Computed values

Calculations on tetragonal Cu2MnGaSe4 (space group I-4) (+1.6% (001) biaxial strain) with PET-OMat-S (machine-learned potential) yield a cell volume per atom of 23 A^3/atom.
With PET-MAD-S 1.6 (machine-learned potential), we obtain for CaSnH4 (space group P-6m2) (remark: doubtful: it relaxed to a cell whose proportions differ from the given one's by over 8%) a cell volume per atom of 11 A^3/atom.
Calculations on FeSn2 (space group Fmmm) with PET-OMat-S (machine-learned potential) yield a cell volume per atom of 19 A^3/atom. In experiments on FeSn2 (I4/mcm), the volume is 18.97 Å³/atom (diffraction).
With DFT (PBEsol), we obtain for Pb4S3Se (space group R-3m) (-1.6% uniaxial strain along [0001]) a cell volume per atom of 26 A^3/atom.
With MACE-MPA-0 (machine-learned potential), we obtain for orthorhombic MnFe2Co2 (space group Fmmm) (+0.75% (001) biaxial strain) (remark: doubtful: it relaxed to a cell whose proportions differ from the given one's by over 8%) a cell volume per atom of 12 A^3/atom.
Calculations on SnHfSi2O8 (space group Imm2) with DFT (PBEsol) yield a cell volume per atom of 10 A^3/atom.
Calculations on orthorhombic FeNiCl4 (space group Cmmm) with r2SCAN meta-GGA yield a cell volume per atom of 20 A^3/atom.
Calculations on delafossite CuAlO2 (space group R-3m) (+2.4% (0001) biaxial strain) with DFT-LDA yield a cell volume per atom of 10 A^3/atom. Experiment gives unstrained CuAlO2 (R-3m) a volume of 10.04 Å³/atom (diffraction).